Simulation summary

| compound | symmetry | case | expt. | functional | result |
|---|---|---|---|---|---|
| Zn4Se3S | P-43m | - | - | PET-OMat-S (machine-learned potential) | lowest optical phonon at the zone centre (negative if imaginary) 72.64 cm⁻¹ |
| InGa5As2N8 | P-42m, No. 111 | - | - | DFT (PBEsol) | density 5.882 g/cm³; mean distance to the nearest neighbour 1.996 Å; lattice constant a 4.650 Å; lattice constant c 9.469 Å; mean distance from the As site to its 4 nearest neighbours 2.115 Å |
| NiAg3 | I4/mmm | - | - | DFT (r2SCAN) | computed band gap 0.00 eV |
| stishovite (SiO2) | P42/mnm | -3.6% uniaxial strain along [110] | unstrained SiO2 (P42/mnm): optical gap = 8.75 eV (single crystal, 290 K, optical absorption threshold) | DFT (LDA) | computed band gap 6.00 eV |